Computed values

rhombohedral Sr3As2O6(01-12) surface (R-3c)
functional: r²SCAN
VBM depth below vacuum: 5.44 eV

hexagonal NaTi2TaN4(0001) surface (P63/mmc)
functional: r²SCAN
surface energy γ: 0.75 J m-2

MgZnO2 (I41/amd), neutral O vacancy
functional: HSE06
total magnetic moment difference (cell with one vacancy minus perfect cell): 0.00 μ_B

tetragonal BaPbTeIF (P4/nmm), interstitial H
functional: the study of a defect (r2SCAN, against HSE06's band edges)
E_f(defect) at E_F = (E_V + E_C)/2 for the most favorable chemical potentials: 1.95 eV

tetragonal LaCuI4(100) surface (P4/nbm)
functional: r2SCAN+D4
surface energy γ: 0.18 J m-2

rhombohedral Mg13RuRh6Cu21In(0001) surface (R3)
functional: r²SCAN
remark: on the Mg6In side of (0001), next to Ru
activation barrier E_a for dissociative adsorption of CH4(g) calculated with the r2SCAN functional: 0.33 eV
dissociation barrier of adsorbed CH4 (r2SCAN): 0.49 eV
r2SCAN transition-state energy for CH4 dissociation: 0.33 eV

orthorhombic MgPt9Au4 (Cmmm), non-spin-polarized
functional: r²SCAN
cell volume per atom: 15.9 Å³/atom

hexagonal YRu6As4 (P-6m2)
functional: r²SCAN
formation energy from the elements: -0.50 eV atom⁻¹

rhombohedral CoNiSi2(12-32) surface (R3), non-spin-polarized
functional: r²SCAN
surface energy γ: 1.55 J m-2

triclinic PbCu16In8B7HSe31 (P1)
functional: r2SCANh
formation energy from the elements: -0.38 eV atom⁻¹

Cs2SrMgF6 (Pm-3m), (210) surface
functional: r2SCAN+rVV10
surface energy γ: 0.58 J m-2

orthorhombic BaNdFeO4(010) surface (Pnma)
functional: r2SCAN+U
surface energy γ: 1.07 J m-2

monoclinic Al5As3S3 (Pc)
functional: r2SCAN+rVV10
magnetization M: 0.00 μB per atom

SrCa3Cu4N4 (P-4m2)
functional: the study of doping limits (r2SCAN, against HSE06's band edges)
p-type pinning level E_pin − E_VBM: -0.66 eV
n-type doping limit (E_CBM − E_F): -0.96 eV

cubic TlRh2O4(111) surface (Fd-3m)
functional: r²SCAN
workfunction: 3.99 eV

monoclinic Ga8O11F2(001) surface (C2/m), atoms: as cut
functional: r2SCAN+rVV10
semi-local DFT ionization potential (IP): 9.46 eV
semilocal electron affinity χ = E_vac − E_C: 6.34 eV

rhombohedral HgNiPt3O8 (R-3m)
functional: r2SCAN+U
shear elastic modulus: 51 GPa
Young's modulus E: 132 GPa

tetragonal MnCoAl2 (I4/mmm)
functional: r²SCAN
remark: the magnetic order is undecided
magnetization M: 0.00 μB per atom

tetragonal Zn2PtO4 (P4122)
functional: r²SCAN
cell volume per atom: 11.1 Å³/atom

trigonal CaMn2P2 (P-3m1)
functional: r²SCAN
formation energy from the elements: -0.99 eV atom⁻¹

Kurrol's salt (sodium metaphosphate) (P21/c)
functional: r²SCAN
formation energy from the elements: -2.40 eV atom⁻¹
measured: NaPO3 (phase not stated): formation enthalpy = -288.6 kcal/mol (298 K)

trigonal Mg4Sb2O9 (P-3c1)
functional: HSE06
formation energy from the elements: -2.17 eV atom⁻¹

BaPd2Si2 (I4/mmm), (001) surface
functional: r²SCAN
surface energy γ: 0.81 J m-2

tetragonal Ba2Ir9Al9 (P4/nmm)
functional: r2SCAN+rVV10
largest {hkl} Wulff area fraction: 75 %
elongation of the Wulff polyhedron: 1

monoclinic Hf4Ir2Pd2Sn2SbAs (C2)
functional: r²SCAN
calculated electronic band gap: 0.84 eV

monoclinic GeSi(001) surface (P21)
functional: r²SCAN
VBM depth below vacuum: 5.03 eV

cubic MgWO4 (magnesium tungstate) (P-43m)
functional: r²SCAN
E_ST(h⁺): 0.40 eV
self-trapped hole (STH) level above E_v: 1.58 eV

KEuSi (Cmcm)
functional: r2SCAN+rVV10
maximum local moment m_max: 6.85 μ_B
magnetic polarization J: 0.76 T
absolute spin polarisation at the Fermi level: 62 %
magnetic energy difference ΔE = E_other − E_FM (lowest-energy other order): 8 meV per magnetic atom

LiAlSiO4 (Pc)
functional: r²SCAN
cell volume per atom: 11.5 Å³/atom
measured: LiAlSiO4 (Pna21): volume = 11.54 Å³/atom (diffraction)

orthorhombic YGa (Cmcm)
functional: r²SCAN
bulk elastic modulus: 72 GPa

tetragonal MgAl2SnN4 (I-4)
functional: r²SCAN
shear elastic modulus: 95 GPa
Young's modulus E: 241 GPa

Pb2SbF7 (Fmm2)
functional: HSE06
calculated direct band gap: 5.87 eV